DFT results

According to r2SCAN meta-GGA, orthorhombic cadmium nickel oxide Cd4Ni2O7 (Cmce) has a maximum local spin moment of 0.950 μ_B.

At the GLLB-SC level, tetragonal copper vanadium oxide Cu3VO4 (I-42m) shows a computed energy band gap of 1.60 eV. In experiments on it, the optical gap is 1.17 eV (roughly, at an unstated temperature, by diffuse reflectance, on a powder).

At the DFT-LDA level, hexagonal lithium chloride LiCl (P63mc) shows a cell volume per atom of 19.4 Å3/atom. In experiments on LiCl (Fm-3m), the volume is 17.00 Å³/atom (diffraction).

At the SevenNet-0 (machine-learned potential) level, rhombohedral Ta3Al2C3Si2 (R3m) (ε_biax = -0.75% in the (10-10) plane) shows a cell volume per atom of 13.1 Å3/atom.

According to HSE06@PBE, trigonal magnesium zinc oxide MgZnO2 (P3m1) (uniaxial strain ε = -1% along [1-100]) has a computed energy band gap of 3.45 eV. Measurements on MgZnO2 (alloy, P63mc) find a band gap of 4.5 eV (film).

According to r2SCAN meta-GGA, cubic hafnium indium nitride Hf3InN4 (Pm-3m) has a ν (Hill average) of 0.279, a v_L (polycrystal) of 5.733 km/s, a polycrystalline shear wave velocity of 3.172 km/s and an elastic Debye temperature θ_D of 459.4 K.

According to PET-OMat-S (machine-learned potential), rhombohedral Sc-Ta-Pd-Pb compound ScTaPd2Pb2 (R3m) has a Hill-averaged shear modulus G_H of 38.23 GPa, an aggregate Young's modulus Y (VRH) of 102.4 GPa, an elastic stiffness coefficient c11 of 162.9 GPa, an elastic stiffness coefficient c12 of 81.58 GPa, an elastic stiffness coefficient c13 of 75.20 GPa and an elastic stiffness coefficient c33 of 168.7 GPa.

At the MACE-MPA-0 (machine-learned potential) level, orthorhombic Co-Rh-Cu-Al compound CoRh2CuAl8 (Cmmm) shows a cell volume per atom of 16.2 Å3/atom.

At the DFT-LDA level, rhombohedral Cd2SeTe (R-3m) shows a D(E) averaged from about 0.2 eV below to about 0.2 eV above E_F of 0.387 states/eV per atom and an average Fermi velocity of 4.580 10⁵ m/s.

According to DFT (PBE), rhombohedral LiPO2 (R-3m) has a lowest ω_opt(Γ) (< 0 if imaginary) of -385.7 cm^-1.

At the DFT (PBEsol) level, tetragonal zirconium copper silicide ZrCuSi2 (P4/nmm) shows a cell volume per atom of 15.1 Å3/atom.

According to DFT (PBE), a sheet of WS2 (+4% biaxial strain in its plane) has an electron affinity χ of 4.57 eV.